First-principles data

compound; symmetry; system; method; remark; result; lab value
Pt4SnSi3S4; P1, No. 1; -; DFT-r2SCAN; -; "⟨ε_∞⟩ 14.45; n_avg (long-wavelength limit, mean over directions) 3.802"; -
Fe2AlSi; P4/mmm, No. 123; -; MS-B86bl; -; formation enthalpy -0.45 eV/atom; -
Lu2O2Te; P-3m1, No. 164; -; DFT-HSE06; -; computed energy gap 1.04 eV; -
LiLaTe2; R-3m; -; DFT-PBEsol; -; K_0 33 GPa; -
copper(I) sulfide; C2/m, No. 12; -; rVV10; doubtful; c lattice constant 6.636 angstrom; -
Na3BaCa2P2Sb; Amm2, No. 38; -; r2SCAN+D4; -; volume per atom 26.3 Å³/atom; -
ordered TaGe0.25Si1.75; Pmm2, No. 25; -; DFT-r2SCAN; -; formation enthalpy -0.34 eV/atom; -
LaP2O4I; P4/mmm; -; DFT-r2SCAN; -; "ρ 5.137 g/cm3; ⟨d_NN⟩ 2.217 angstrom; a-axis length 3.640 angstrom; c lattice constant 9.560 angstrom; average P-site bond length (4 nearest neighbors) 1.959 angstrom"; -
KIrS2; P63/mmc, No. 194; -; DFT-PBEsol; -; electron band mass 0.40 mₑ; -
La3YO8; Cm; -; SOGGA11-X; -; computed energy gap 7.59 eV; -
Al2ScPd3; P4/mmm, No. 123; -; BEEF-vdW; -; lowest zone-centre optic mode frequency (negative when imaginary) 80.70 cm^-1; -
B1 calcium telluride; -; P = 1.5 GPa; r2SCAN+rVV10; -; H − H(NiAs-type) -45.25 meV/atom; -
Al7P2As2Sb3; I-4m2, No. 119; -; LC-ωPBE+SOC; -; computed lowest direct bandgap 5.528 eV; -
BaCa3Zn4Ge4; C2/m; -1.6% uniaxial strain along [001]; PET-OMAD-S (machine-learned potential); -; volume per atom 22.3 Å³/atom; -
half-Heusler MgCuSb; F-43m; -; BEEF-vdW; -; formation enthalpy -0.24 eV/atom; -
Ba3MgO4; Cmmm, No. 65; -; PBEsol+D3; -; formation enthalpy -2.60 eV/atom; -
Ag4IClBr2; I-4, No. 82; -; DFT-r2SCAN; -; volume per atom 30.7 Å³/atom; -
Ti2TaVGe2; P-4m2, No. 115; -; DFT-PBEsol; doubtful: the cell is unstable against strain in DFT; "elastic stiffness constant C11 186.3 GPa; elastic stiffness constant C12 202.0 GPa; elastic stiffness constant C13 88.85 GPa; elastic stiffness constant C33 338.9 GPa; elastic stiffness constant C44 75.87 GPa"; -
ordered CdSe0.6Te0.4; R3m, No. 160; -1.5% [0001] uniaxial strain; DFT-HSE06; -; "a-axis length 4.482 angstrom; c lattice constant 53.88 angstrom; ρ 5.601 g/cm3; ⟨d_NN⟩ 2.686 angstrom; shortest center-to-vertex distance in the Se coordination polyhedron 2.644 angstrom; longest Se–neighbour distance in the first coordination sphere 2.700 angstrom"; -
Ti3Ir2NiGa3; P-62m, No. 189; -; DFT-HSE06; -; near-Fermi-level density of states (DOS, window half-width ≈ 0.2 eV) 0.100 states/eV per atom; -
CaScZn4; Pmmm, No. 47; -; PET-MAD-S 1.6 (machine-learned potential); -; formation enthalpy -0.34 eV/atom; -
Ag5Pd; R32, No. 155; -; DFT-r2SCAN; -; "ρ 10.62 g/cm3; ⟨d_NN⟩ 2.866 angstrom; a-axis length 4.974 angstrom; c lattice constant 14.14 angstrom; average Pd-site bond length (12 nearest neighbors) 2.874 angstrom"; -
SrRhNi; Imma, No. 74; -; SevenNet-0 (machine-learned potential); -; lowest zone-centre optic mode frequency (negative when imaginary) 63.85 cm^-1; -
Mo4V2C3; P31m; -; SevenNet-l3i5 (machine-learned potential); -; "shear modulus (VRH average) 78.84 GPa; Young's modulus E in the Hill approximation 211.0 GPa; elastic stiffness constant C11 317.1 GPa; elastic stiffness constant C12 131.8 GPa; elastic stiffness constant C13 182.0 GPa; elastic stiffness constant C33 349.8 GPa"; -
Pb2TeBrCl; C2/m, No. 12; -; MS-B86bl; doubtful: it includes the strain energy of another functional's geometry; ΔH_mix relative to Pb2TeBr2 (R-3m) and Pb2TeCl2 (R-3m) -0.741 meV/atom; -
chromium diboride; P63/mmc, No. 194; -; SevenNet-l3i5 (machine-learned potential); -; lowest zone-centre optic mode frequency (negative when imaginary) 72.62 cm^-1; -
Lu2BiSbO6; R3, No. 146; -; rev-vdW-DF2; -; computed lowest direct bandgap 3.379 eV; -
L12 ZrRh3; -; -; PET-OMAD-S (machine-learned potential); without LO-TO splitting; maximum zone-center phonon frequency (no LO-TO splitting) 217 cm^-1; -
BeMg3Se4; I-42m, No. 121; -; PET-MAD-S 1.6 (machine-learned potential); -; "shear modulus (VRH average) 23.48 GPa; Young's modulus E in the Hill approximation 61.44 GPa; elastic stiffness constant C11 73.70 GPa; elastic stiffness constant C12 42.53 GPa; elastic stiffness constant C13 44.34 GPa; elastic stiffness constant C33 70.90 GPa"; -
Co2SnGe2; P-3m1, No. 164; -; HSE12s+SOC; -; near-Fermi-level density of states (DOS, window half-width ≈ 0.2 eV) 0.352 states/eV per atom; -
hexagonal tungsten disilicide; -; -1% [1-100] uniaxial strain; r2SCAN+rVV10+SOC; -; volume per atom 13.2 Å³/atom; unstrained WSi2 (I4/mmm): volume = 13.48 Å³/atom (diffraction)
Mg4PtCu; I422; -; DFT-PBEsol; -; "elastic stiffness constant C44 35.07 GPa; Drude plasma energy ħω_p averaged over directions 6.032 eV; unscreened plasma energy in the basal plane 6.501 eV; bare c-axis plasma frequency ω_p,c 4.963 eV; ρ × λ (directional average) 12.30 10⁻¹⁶ Ω m²; ρλ figure of merit for basal-plane transport 10.81 10⁻¹⁶ Ω m²"; -